4H-SiC in P63mc, +1% biaxial strain in the (0001) plane; HSE06@PBE; calculated band gap Eg 3.18 eV; vs measured: unstrained SiC (4H polytype, P63mc): band gap 3.26 eV
PbTlCl₂Br in No. 51, at 6 GPa; DFT-PBEsol; calculated band gap Eg 1.12 eV
NbPtTe4 in P2/m; AM05; calculated band gap Eg 0.00 eV
ordered Sn₀.₅Ge₀.₅Te in No. 8, +2.25% biaxial strain in the (001) plane, other dimensions held; PBE0; calculated band gap Eg 1.16 eV
InGaAsSb in R3m; r2SCAN+D3(BJ); calculated band gap Eg 0.00 eV
NbTiPb₂O₆ in No. 123, -4.5% uniaxial strain along [110]; PW91; calculated band gap Eg 0.00 eV
aluminum antimonide (AlSb); DFT-HSE06 (remark: doubtful: the k-points may have missed a band edge, or a crossing of bands); calculated band gap Eg 1.76 eV; vs measured: band gap 1.58 eV (zincblende, 300 K)
ordered NiGe₀.₂₅Si₀.₇₅ in No. 6, -3% biaxial strain in the (001) plane, other dimensions held; PW91; calculated band gap Eg 0.00 eV